GeP$_{2}$Te$_{4}$ [I$\bar{4}$m2, #119] (at 4 gigapascals) was studied in PET-OMat-S (machine-learned potential), where its atomic volume equals 25.0 A^3/atom.
Within r²SCAN, Mo2NbN3 [P-6] is found to have an atomic volume of 11.0 A^3/atom.
Measurements on unstrained SnO2 (P42/mnm) find a volume of 11.97 Å³/atom (diffraction). Within GGA-PBE, rutile SnO$_{2}$ ((001) biaxial strain, ε = -2%) is found to have an atomic volume of 12.3 A^3/atom.
Within GGA-PBEsol, Si$_{2}$GeO$_{6}$ [C222, #21] (at 5 gigapascals) is found to have an atomic volume of 14.0 A^3/atom.
Within GGA-PBEsol, ordered PtSb$_{0.5}$As$_{0.5}$ [P$\bar{6}$m2, #187] ((0001) biaxial strain, ε = +1%) is found to have an atomic volume of 19.4 A^3/atom.
B2 IrAl [Pm-3m] was studied in BLYP, where its atomic volume equals 14.3 A^3/atom.
Measurements on NaS (R-3m) at ambient pressure find a volume of 26.23 Å³/atom (diffraction). Within PET-OMat-S (machine-learned potential), NaS [Fm$\bar{3}$m, #225] (at 6 gigapascals) is found to have an atomic volume of 20.0 A^3/atom.
Within WC, Cd2ZnS2Se [I-4m2] is found to have an atomic volume of 23.7 A^3/atom.
As measured, Ge (Fd-3m) has a volume of 22.64 Å³/atom (298 K, diffraction). diamond-cubic Ge [Fd-3m] was studied in rev-vdW-DF2, where its atomic volume equals 24.2 A^3/atom.
Ta3SiC4 [P-43m] (+2% uniaxial strain along [001]) was studied in r²SCAN, where its atomic volume equals 13.3 A^3/atom.
Within rev-vdW-DF2, InPO3 [R3m] is found to have an atomic volume of 11.9 A^3/atom.
LiYFeF6 [Cc] was studied in PBE+U, where its atomic volume equals 13.0 A^3/atom.
ordered Sn$_{0.25}$Si$_{0.75}$ [P$\bar{4}$m2, #115] was studied in GFN1-xTB (tight binding), where its atomic volume equals 24.1 A^3/atom.
Within PET-MAD-S 1.6 (machine-learned potential), ordered TaGe$_{0.5}$Sn$_{0.5}$ [P3m1, #156] is found to have an atomic volume of 22.5 A^3/atom.
Within PET-OMAD-S (machine-learned potential), ZrVC2 [R-3m] (-3.6% uniaxial strain along [11-20]) is found to have an atomic volume of 10.4 A^3/atom.
Within PET-OMAD-S (machine-learned potential), Ga$_{3}$BP$_{3}$Sb [Pmm2, #25] is found to have an atomic volume of 19.4 A^3/atom.
HfTi4C2N3 [Imm2] (+2% biaxial strain in the (001) plane) was studied in PET-OMat-S (machine-learned potential), where its atomic volume equals 10.6 A^3/atom.
Within LDA, ZnScInO$_{4}$ [R3m, #160] (-1% uniaxial strain parallel to [11$\bar{2}$0]) is found to have an atomic volume of 12.2 A^3/atom.
Hf$_{3}$Ca$_{3}$Si$_{2}$C$_{2}$ [P$\bar{4}$m2, #115] was studied in PET-MAD-S 1.6 (machine-learned potential), where its atomic volume equals 19.3 A^3/atom.
Within GGA-PBE, Ti2Ir3Pt3B2 [P4mm] is found to have an atomic volume of 14.7 A^3/atom.
KPbCl3 [Pm-3m] was studied in GGA-PBEsol, where its atomic volume equals 35.0 A^3/atom.
NbAlSr$_{2}$O$_{6}$ [P4/mmm, #123] ((001) biaxial strain, ε = -0.8%) was studied in optB88-vdW, where its atomic volume equals 12.2 A^3/atom.
Within r²SCAN, Hf4CN3 [Pm-3m] (-1% biaxial strain in the (001) plane) is found to have an atomic volume of 11.5 A^3/atom.
Experiment gives Ir (Fm-3m) a volume of 14.15 Å³/atom (diffraction). Within LDA, Ir [Fd$\bar{3}$m, #227] is found to have an atomic volume of 14.9 A^3/atom.
PbSiC$_{2}$ [P3m1, #156] was studied in MACE-MPA-0 (machine-learned potential), where its atomic volume equals 14.5 A^3/atom.
Within GFN1-xTB (tight binding), ordered MoSe$_{0.5}$S$_{1.5}$ [P3m1, #156] ((0001) biaxial strain, ε = +0.8%) (remark: doubtful: it relaxed to a cell whose proportions differ from the given one's by over 8%) is found to have an atomic volume of 18.7 A^3/atom.
In2AlSb3 [P3m1] was studied in PBE+D4, where its atomic volume equals 32.9 A^3/atom.
Within MACE-MPA-0 (machine-learned potential), Hf$_{2}$PbBaO$_{6}$ [I4mm, #107] is found to have an atomic volume of 14.8 A^3/atom.
Within GGA-PBEsol, VSnN$_{2}$ [R$\bar{3}$m, #166] is found to have an atomic volume of 11.8 A^3/atom.
Within PET-MAD-S 1.6 (machine-learned potential), 3R-CoAgO$_{2}$ is found to have an atomic volume of 10.3 A^3/atom.
Within PET-OMAD-S (machine-learned potential), ordered Ge$_{0.5}$Sn$_{0.5}$TiS$_{3}$ [P4/mmm, #123] is found to have an atomic volume of 20.2 A^3/atom.
Within r²SCAN, TiZrPbSnO$_{6}$ [Imm2, #44] ((001) biaxial strain, ε = +2.4%) is found to have an atomic volume of 13.8 A^3/atom.